{"formula": "TaAs2", "sg": "P6422", "xc": "DFT-PBEsol", "C33 [GPa]": 198.0, "C44 [GPa]": 35.26, "Poisson's ratio from the Hill-averaged bulk and shear moduli": 0.342, "speed of sound (longitudinal, polycrystalline) [km/s]": 4.582, "polycrystalline shear wave velocity [km/s]": 2.245, "Debye temperature from elastic constants [K]": 295.6}
{"formula": "MgH4O2Br2", "sg": "C2/m", "xc": "DFT-r2SCAN", "formation energy from the elements [eV/atom]": -1.36}
{"formula": "TiPd7", "sg": "I4/mmm", "case": "(100) plane strained biaxially by +1.2%", "xc": "PET-OMAD-S (machine-learned potential)", "softest optical mode frequency at q = 0 (negative if unstable) [cm^-1]": 97.82}
{"formula": "HfVPd2Si4", "sg": "P4/mmm", "xc": "DFT-PBEsol", "formation energy from the elements [eV/atom]": -0.52}
{"formula": "Ta2Nb2GeSi", "sg": "P4mm", "xc": "DFT-r2SCAN", "electronic density of states near the Fermi level (within about 0.2 eV) [states/eV per atom]": 0.458, "direction-averaged ωp [eV]": 4.567, "intraband plasma frequency ωp (E ∥ ab) [eV]": 5.063, "Drude plasma energy ħω_p along the c axis [eV]": 3.362, "direction-averaged ρλ [10⁻¹⁶ Ω m²]": 13.58, "ab-plane ρ × λ [10⁻¹⁶ Ω m²]": 11.71}
{"formula": "CsSnFBr2", "sg": "P2_1/m", "case": "P = 1.5 GPa", "xc": "DFT-PBEsol", "remark": "without LO-TO splitting", "highest phonon wavenumber at q = 0 (without LO–TO splitting) [cm^-1]": 424}
{"formula": "P2S3", "sg": "Pnma", "xc": "PET-OMat-S+D3(BJ) (machine-learned potential)", "mean atomic volume [Å3/atom]": 19.6}
{"formula": "Sn3TeSe8", "sg": "R-3m", "case": "+2.25% [11-20]/[0001] shear strain", "xc": "r2SCAN+D3(BJ)", "average nearest-neighbor distance ⟨dNN⟩ [Å]": 2.722, "shortest Sn nearest-neighbour distance [Å]": 2.713, "largest Sn–ligand distance in the first coordination shell [Å]": 2.720}
{"formula": "antiperovskite Mn3SnN", "xc": "HSEsol", "magnetization M [μB per atom]": 2.71, "measured": "saturation moment per atom = 0.396 μB (perovskite, ferromagnetic, per Mn atom)"}
{"formula": "MoNbW2C2", "sg": "Pm", "xc": "DFT-HSE06", "remark": "doubtful: it includes the strain energy of another functional's geometry", "formation energy from the elements [eV/atom]": -0.21}
{"formula": "WTiGe2", "sg": "P-6m2", "xc": "vdW-DF3-opt2", "electronic density of states near the Fermi level (within about 0.2 eV) [states/eV per atom]": 0.538, "mean Fermi velocity ⟨vF⟩ [10⁵ m/s]": 4.142}
{"formula": "LiSrCuClF5", "sg": "P1", "xc": "DFT-PBEsol", "formation energy from the elements [eV/atom]": -2.40}
{"formula": "ordered GaP0.6As0.4", "sg": "Cm", "case": "P = 1 GPa", "xc": "DFT-PBEsol", "remark": "without LO-TO splitting", "highest phonon wavenumber at q = 0 (without LO–TO splitting) [cm^-1]": 373}
{"formula": "TiTaNb", "sg": "P3m1", "xc": "PET-OMat-S (machine-learned potential)", "bulk modulus [GPa]": 148}
{"formula": "Na3HCl2", "sg": "P-3m1", "xc": "r2SCAN+rVV10", "remark": "doubtful", "electron effective mass m* [m_e]": 0.73}
{"formula": "Mg3Cd3Se2Te4", "sg": "P3m1", "xc": "DFT (LDA)", "mean atomic volume [Å3/atom]": 31.0}
{"formula": "Cs3TaSe2Po2", "sg": "Fmm2", "xc": "PBEsol+SOC", "remark": "doubtful: it includes the strain energy of another functional's geometry", "formation energy from the elements [eV/atom]": -0.78}
{"formula": "InS", "sg": "Pnnm", "case": "+1.6% biaxial strain in the (001) plane", "xc": "DFT-PBEsol", "remark": "doubtful: it relaxed to a cell whose proportions differ from the given one's by over 8%", "mean atomic volume [Å3/atom]": 23.5, "measured": "unstrained InS (Pnnm): volume = 23.29 Å³/atom (diffraction)"}
{"formula": "Sc2O", "sg": "P-3m1", "xc": "LAK", "electronic density of states near the Fermi level (within about 0.2 eV) [states/eV per atom]": 0.940, "mean Fermi velocity ⟨vF⟩ [10⁵ m/s]": 2.778}
{"formula": "ordered Sn0.125Ge0.875", "sg": "P-4m2", "xc": "GFN1-xTB (tight binding)", "mean atomic volume [Å3/atom]": 25.2}
{"formula": "ReMo2Se2Te4", "sg": "P-6m2", "xc": "optB88-vdW", "electronic density of states near the Fermi level (within about 0.2 eV) [states/eV per atom]": 0.270}
{"formula": "MgZnPb2Br8", "sg": "C2/m", "case": "ε = -4.5% along [010], all other strain components zero", "xc": "r2SCAN+D3(BJ)", "remark": "without LO-TO splitting", "highest phonon wavenumber at q = 0 (without LO–TO splitting) [cm^-1]": 247}
{"formula": "Y6Sb3Te2Se", "sg": "C2/m", "xc": "DFT-HSE06", "electronic density of states near the Fermi level (within about 0.4 eV) [states/eV per atom]": 0.332}
{"formula": "ordered Ga0.25Al0.75Sb", "sg": "R3m", "xc": "DFT-r2SCAN", "softest optical mode frequency at q = 0 (negative if unstable) [cm^-1]": 41.73, "mean phonon thermal conductivity κph at a temperature of 300 K [W/m-K]": 39.61, "in-plane (⊥ c) lattice thermal conductivity at 300 K [W/m-K]": 43.31, "orientation-averaged phonon thermal conductivity at 300 K for isotopically pure material [W/m-K]": 40.61}